Calculated properties

[HSE06+D3(BJ)] tetragonal C3H9In (space group P4_2/n): frequency of the lowest Γ-point optical mode (negative values denote imaginary frequencies) = -105.0 1/cm
[DFT-PBEsol] orthorhombic ZnPb2Mg2Se5 (space group Imm2): frequency of the lowest Γ-point optical mode (negative values denote imaginary frequencies) = -34.73 1/cm
[rev-vdW-DF2] AlB2-type molybdenum diboride: elastic modulus C13 = 217.6 GPa, elastic modulus C33 = 408.1 GPa, elastic modulus C44 = 148.4 GPa, Poisson's ratio (Hill) = 0.265, longitudinal sound velocity v_l (polycrystalline) = 8.442 km/s, v_t (polycrystal) = 4.774 km/s
[PET-OMat-S (machine-learned potential)] cubic PtCa8 (space group Fm-3m): G_VRH = 9.44 GPa, Hill-averaged Young's modulus = 24.33 GPa, elastic modulus C11 = 27.65 GPa, elastic modulus C12 = 14.88 GPa, elastic modulus C44 = 12.27 GPa, Poisson's ratio (Hill) = 0.288
[r2SCAN+D3(BJ)+SOC] orthorhombic PdNbSi (space group Pnma), +1% uniaxial deformation along [100]: density of states within about 0.4 eV of the Fermi energy = 0.516 states/eV per atom, E_strained − E_unstrained = 0.922 meV/atom, uniaxial stress (+ tensile, − compressive) = 1.978 GPa
[MACE-MPA-0 (machine-learned potential)] orthorhombic Al4Cu2MoNb (space group C222): volume per atom = 14.8 Å^3/atom
[DFT (LDA)] rock-salt mercuric oxide (space group Fm-3m), initial space group I4/mmm: volume per atom = 13.8 Å^3/atom [experimental value: HgO (Imm2): volume 16.13 Å³/atom (diffraction)]
[MACE-MPA-0+D3(BJ) (machine-learned potential)] monoclinic Ca3SrSiGe (space group Cm): bulk modulus B_0 = 39 GPa